When CuMgAlSe3 in Cm is calculated with SG4, the shear modulus (Hill average) is 19.73 GPa, the Young's modulus (Hill average) is 53.57 GPa, the Poisson's ratio (Hill average) is 0.358, the longitudinal speed of sound in a polycrystal is 4.564 km/s and the transverse speed of sound in a polycrystal is 2.148 km/s.

When CsRb2Au3Sb2 in R-3m is calculated with PET-OMat-S (machine-learned potential), the shear modulus (Hill average) is 5.72 GPa, the Young's modulus (Hill average) is 15.21 GPa, the elastic constant C11 is 22.06 GPa, the elastic constant C12 is 7.20 GPa, the elastic constant C13 is 11.75 GPa and the elastic constant C33 is 33.93 GPa.

When Hg4ZnS4Se in R3m is calculated with Stillinger-Weber (force field), the shear modulus (Hill average) is 25.95 GPa, the Young's modulus (Hill average) is 69.26 GPa, the elastic constant C11 is 108.0 GPa, the elastic constant C12 is 52.63 GPa, the elastic constant C13 is 48.93 GPa and the elastic constant C33 is 111.5 GPa.

We ran EAM (force field) on Co2AgCu in I-4m2 and found that its shear modulus (Hill average) is 38.51 GPa, its Young's modulus (Hill average) is 105.6 GPa, its highest zone-centre vibration of the computed cell is 279.3 cm⁻¹, its energy relative to the P4mm order is 8.019 meV/atom, its Poisson's ratio (Hill average) is 0.371 and its longitudinal speed of sound in a polycrystal is 4.532 km/s.

When NiCo2Ir2ZnGa2 in P4mm is calculated with MACE-MPA-0 (machine-learned potential), the shear modulus (Hill average) is 73.93 GPa, the Young's modulus (Hill average) is 196.6 GPa, the elastic constant C11 is 324.1 GPa, the elastic constant C12 is 91.65 GPa, the elastic constant C13 is 162.6 GPa and the elastic constant C33 is 245.5 GPa.

We ran EAM (force field) on half-Heusler TiNiPb and found that its shear modulus (Hill average) is 7.46 GPa, its Young's modulus (Hill average) is 21.74 GPa, its elastic constant C11 is 116.8 GPa, its elastic constant C12 is 70.07 GPa, its elastic constant C44 is 2.59 GPa and its Poisson's ratio (Hill average) is 0.458.

We ran PET-OMat-S (machine-learned potential) on CsKGe2P2 in P3m1 and found that its shear modulus (Hill average) is 20.74 GPa, its Young's modulus (Hill average) is 51.13 GPa, its elastic constant C11 is 61.22 GPa, its elastic constant C12 is 20.81 GPa, its elastic constant C13 is 15.70 GPa and its elastic constant C33 is 60.37 GPa.

We ran PET-MAD-S 1.6+D3(BJ) (machine-learned potential) on Na2AgF3 in P-3m1 and found that its shear modulus (Hill average) is 14.90 GPa, its Young's modulus (Hill average) is 41.29 GPa, its elastic constant C11 is 84.26 GPa, its elastic constant C12 is 39.02 GPa, its elastic constant C13 is 49.45 GPa and its elastic constant C33 is 106.2 GPa.

We ran PET-OMat-S (machine-learned potential) on MoAu5 in Cmmm (remark: not the ground state) and found that its shear modulus (Hill average) is 26.13 GPa, its Young's modulus (Hill average) is 73.80 GPa, its Poisson's ratio (Hill average) is 0.412, its longitudinal speed of sound in a polycrystal is 3.216 km/s, its transverse speed of sound in a polycrystal is 1.244 km/s and its elastic Debye temperature is 161.1 K.

When PdCu in Pmmn is calculated with MACE-MPA-0 (machine-learned potential), the shear modulus (Hill average) is 48.03 GPa, the Young's modulus (Hill average) is 130.1 GPa, the Poisson's ratio (Hill average) is 0.354, the longitudinal speed of sound in a polycrystal is 4.562 km/s, the transverse speed of sound in a polycrystal is 2.170 km/s and the elastic Debye temperature is 302.7 K.

We ran AM05 on Mg2ZnBN3 in P6_3/mmc and found that its shear modulus (Hill average) is 37.21 GPa, its Young's modulus (Hill average) is 101.0 GPa, its elastic constant C11 is 181.9 GPa, its elastic constant C12 is 98.57 GPa and its elastic constant C13 is 62.42 GPa.

When Zn6LaSc in P4/mmm is calculated with PET-OMAD-S (machine-learned potential), the shear modulus (Hill average) is 18.57 GPa, the Young's modulus (Hill average) is 51.26 GPa, the elastic constant C11 is 96.85 GPa, the elastic constant C12 is 57.58 GPa, the elastic constant C13 is 58.29 GPa and the elastic constant C33 is 99.63 GPa.

We ran PET-OMAD-S (machine-learned potential) on Li2GeSe3 in Cc and found that its shear modulus (Hill average) is 8.26 GPa, its Young's modulus (Hill average) is 22.59 GPa, its Poisson's ratio (Hill average) is 0.367, its longitudinal speed of sound in a polycrystal is 3.197 km/s, its transverse speed of sound in a polycrystal is 1.463 km/s and its elastic Debye temperature is 172.1 K.

We ran PET-OMat-S (machine-learned potential) on Ta2CrCo in P4/mmm and found that its shear modulus (Hill average) is 72.40 GPa, its Young's modulus (Hill average) is 194.9 GPa, its elastic constant C11 is 330.0 GPa, its elastic constant C12 is 160.5 GPa, its elastic constant C13 is 144.5 GPa and its elastic constant C33 is 338.6 GPa.

We ran PET-OMat-S (machine-learned potential) on Cr3SnO8 in P2 and found that its shear modulus (Hill average) is 90.22 GPa, its Young's modulus (Hill average) is 230.9 GPa, its Poisson's ratio (Hill average) is 0.280, its longitudinal speed of sound in a polycrystal is 7.476 km/s, its transverse speed of sound in a polycrystal is 4.136 km/s and its elastic Debye temperature is 625.2 K.

We ran DFT-r2SCAN on PdPbF6 in R-3m and found that its shear modulus (Hill average) is 22.04 GPa, its Young's modulus (Hill average) is 59.88 GPa, its elastic constant C11 is 87.85 GPa, its elastic constant C12 is 60.89 GPa and its elastic constant C13 is 48.75 GPa.

We ran PET-OMat-S (machine-learned potential) on Zn10SeSTe8 in C222 and found that its shear modulus (Hill average) is 22.59 GPa, its Young's modulus (Hill average) is 58.06 GPa, its Poisson's ratio (Hill average) is 0.285, its longitudinal speed of sound in a polycrystal is 3.762 km/s, its transverse speed of sound in a polycrystal is 2.062 km/s and its elastic Debye temperature is 225.7 K.

When Ti6Zn2C in Fm-3m is calculated with MACE-MPA-0 (machine-learned potential), the shear modulus (Hill average) is 47.15 GPa, the Young's modulus (Hill average) is 124.4 GPa, the elastic constant C11 is 147.5 GPa, the elastic constant C12 is 98.16 GPa, the elastic constant C44 is 72.59 GPa and the Poisson's ratio (Hill average) is 0.319.

When Sr2PdGa3 in P6_3/mmc is calculated with PET-MAD-S 1.6 (machine-learned potential), the shear modulus (Hill average) is 33.21 GPa, the Young's modulus (Hill average) is 82.13 GPa, the energy relative to the P-6m2 structure is 71.20 meV/atom, the Poisson's ratio (Hill average) is 0.236, the longitudinal speed of sound in a polycrystal is 3.935 km/s and the transverse speed of sound in a polycrystal is 2.311 km/s.

We ran SevenNet-l3i5 (machine-learned potential) on Zr2CoPd3Ge3 in Amm2 (remark: doubtful: it relaxed to a cell whose proportions differ from the given one's by over 8%) and found that its shear modulus (Hill average) is 40.23 GPa, its Young's modulus (Hill average) is 110.8 GPa, its Poisson's ratio (Hill average) is 0.377, its longitudinal speed of sound in a polycrystal is 4.828 km/s, its transverse speed of sound in a polycrystal is 2.147 km/s and its elastic Debye temperature is 283.6 K.

When lead monoxide in Fm-3m is calculated with DFT-r2SCAN, the shear modulus (Hill average) is 40.58 GPa, the Young's modulus (Hill average) is 107.2 GPa, the elastic constant C11 is 177.1 GPa, the elastic constant C12 is 61.16 GPa, the elastic constant C44 is 31.86 GPa and the Poisson's ratio (Hill average) is 0.321.

When ordered Ta0.625Nb0.375 in P4/mmm is calculated with SevenNet-l3i5 (machine-learned potential), the shear modulus (Hill average) is 15.05 GPa, the Young's modulus (Hill average) is 43.98 GPa, the elastic constant C11 is 235.5 GPa, the elastic constant C12 is 168.1 GPa, the elastic constant C13 is 168.2 GPa and the elastic constant C33 is 235.9 GPa.

When CrRu2ZnN in P4/mmm is calculated with DFT-PBEsol (remark: doubtful), the shear modulus (Hill average) is 130.7 GPa, the Young's modulus (Hill average) is 332.6 GPa, the elastic constant C11 is 483.1 GPa, the elastic constant C12 is 148.6 GPa, the Poisson's ratio (Hill average) is 0.273 and the longitudinal speed of sound in a polycrystal is 6.734 km/s.

We ran MACE-MPA-0 (machine-learned potential) on W2NiPt in Pmmm and found that its shear modulus (Hill average) is 88.62 GPa, its Young's modulus (Hill average) is 242.4 GPa, its Poisson's ratio (Hill average) is 0.368, its longitudinal speed of sound in a polycrystal is 4.881 km/s, its transverse speed of sound in a polycrystal is 2.233 km/s and its elastic Debye temperature is 307.2 K.

When BSe in R3m is calculated with r2SCAN+rVV10, the shear modulus (Hill average) is 39.50 GPa, the Young's modulus (Hill average) is 94.69 GPa, the elastic constant C11 is 265.8 GPa, the elastic constant C12 is 40.36 GPa and the elastic constant C13 is 6.65 GPa.

We ran PET-OMat-S (machine-learned potential) on CuAl2S3I in Cm and found that its shear modulus (Hill average) is 25.49 GPa, its Young's modulus (Hill average) is 64.58 GPa, its Poisson's ratio (Hill average) is 0.267, its longitudinal speed of sound in a polycrystal is 4.745 km/s, its transverse speed of sound in a polycrystal is 2.676 km/s and its elastic Debye temperature is 313.0 K.

Experimentally, CsPbCl3 (Pm-3m) has a shear modulus of 5.67 GPa (cubic perovskite, single crystal, 323 K, isotropic Hill average from single-crystal elastic constants, ultrasonic pulse) and a C44 of 5.04 GPa (by ultrasound). When cubic cesium lead trichloride is calculated with DFT-r2SCAN, the shear modulus (Hill average) is 10.56 GPa, the Young's modulus (Hill average) is 27.79 GPa, the elastic constant C11 is 58.46 GPa, the elastic constant C12 is 8.40 GPa and the elastic constant C44 is 5.40 GPa.

When BaPbRuGe2 in I4mm is calculated with SevenNet-l3i5 (machine-learned potential), the shear modulus (Hill average) is 17.32 GPa, the Young's modulus (Hill average) is 47.90 GPa, the elastic constant C11 is 106.9 GPa, the elastic constant C12 is 51.94 GPa, the elastic constant C13 is 54.62 GPa and the elastic constant C33 is 82.00 GPa.

When CaPbSn2O6 in Fm-3m is calculated with SevenNet-l3i5 (machine-learned potential), the shear modulus (Hill average) is 81.50 GPa, the Young's modulus (Hill average) is 205.9 GPa, the energy relative to the P4/mmm structure is 3.96 meV/atom, the Poisson's ratio (Hill average) is 0.263, the longitudinal speed of sound in a polycrystal is 6.012 km/s and the transverse speed of sound in a polycrystal is 3.409 km/s.

We ran MACE-MPA-0 (machine-learned potential) on Lu2ZnNi2 in Immm and found that its shear modulus (Hill average) is 34.74 GPa, its Young's modulus (Hill average) is 92.57 GPa, its Poisson's ratio (Hill average) is 0.332, its longitudinal speed of sound in a polycrystal is 3.702 km/s, its transverse speed of sound in a polycrystal is 1.856 km/s and its elastic Debye temperature is 238.5 K.

We ran MACE-MPA-0 (machine-learned potential) on Ru2CuAl in P2/m and found that its shear modulus (Hill average) is 74.52 GPa, its Young's modulus (Hill average) is 199.0 GPa, its Poisson's ratio (Hill average) is 0.335, its longitudinal speed of sound in a polycrystal is 5.800 km/s, its transverse speed of sound in a polycrystal is 2.886 km/s and its elastic Debye temperature is 404.1 K.

When LiNbRhTl in F-43m is calculated with MACE-MPA-0 (machine-learned potential), the shear modulus (Hill average) is 65.32 GPa, the Young's modulus (Hill average) is 172.2 GPa, the elastic constant C11 is 215.7 GPa, the elastic constant C12 is 128.2 GPa, the elastic constant C44 is 85.50 GPa and the Poisson's ratio (Hill average) is 0.318.